hexagonal germanium oxide; DFT-PBE; C33 95.05 GPa; C44 33.23 GPa; ν_VRH 0.222; longitudinal acoustic velocity (polycrystalline average) 4.233 km s⁻¹; transverse wave speed cT in a polycrystalline solid 2.530 km s⁻¹; Debye temperature derived from elastic moduli 342.6 K; vs experiment: C33 = 118 GPa (single crystal, Brillouin scattering), C44 = 37 GPa (single crystal, Brillouin scattering), longitudinal speed of sound = 4.1 km/s (α-quartz, polycrystal), transverse speed of sound = 2.55 km/s (α-quartz, polycrystal); GeO2 (amorphous): Poisson's ratio = 0.192, Debye temperature = 309 K (low-temperature limit)
FeInO3 (R3c), spin polarization neglected; PBE+U; DOS near EF (about ±0.2 eV) 0.759 states/eV per atom
NiAs-type scandium monotelluride (P63/mmc); SCAN; DOS near EF (about ±0.2 eV) 0.681 states/eV per atom; Fermi-surface average of vF 3.811 10⁵ m/s
AuCrS2 (R-3m); DFT-PBEsol (remark: not the ground state); average volume per atom 16 Å^3/atom; vs experiment: AuCrS2 (R3m): volume = 18.78 Å³/atom (diffraction)
SnSi4C5 (R3m); hybrid DFT (HSE06); calculated band-gap energy 1.6 eV
VSbO5 (Amm2); MACE-MPA-0 (machine-learned potential) (remark: without LO-TO splitting); maximum zone-center phonon frequency (no LO-TO splitting) 857 cm⁻¹
hexagonal InGaO3 (P63/mmc), +1% uniaxial strain along [0001]; DFT-PBE; average volume per atom 12 Å^3/atom; vs experiment: unstrained InGaO3 (P63/mmc): volume = 11.42 Å³/atom (diffraction)
Bi2Al2Pb3BaO12 (I4mm), lattice parameters set to BaPb3Al2Nb2O12 values; PW91; DOS near EF (about ±0.4 eV) 0.044 states/eV per atom
Al2YLaO6 (I-42m), -3% isotropic strain within the (001) plane; DFT (r2SCAN); calculated band-gap energy 3.9 eV
NbOBrI, free-standing 2D crystal, ε_biax = -1.5% in plane; SCAN; IP 5.6 eV
TiSSe (P3m1); optB88-vdW; average volume per atom 21 Å^3/atom
cubic perovskite cesium cadmium tribromide (Pm-3m); DFT (LDA); average electron effective mass 0.14 m0
AlGaAsSb (P3m1), -1.6% isotropic strain within the (0001) plane; PET-OMat-S (machine-learned potential); lowest q = 0 optical phonon frequency ν_opt (minus sign if imaginary) 51.48 cm⁻¹
Pd2SrGe2 (I4/mmm); DFT-PBEsol; heat of formation -0.7 eV/atom
sodium tetrafluoroantimonate(III) (R-3m); DFT (LDA); calculated minimum direct band gap 3.662 eV
YLaH6O6 (P-6), +1.2% isotropic strain within the (0001) plane; DFT (r2SCAN); harmonic mean of the directional hole effective masses 1.089 m0; energy relative to the unstrained structure 0.602 meV atom⁻¹; average in-plane normal stress (+ tensile, − compressive) 1.288 GPa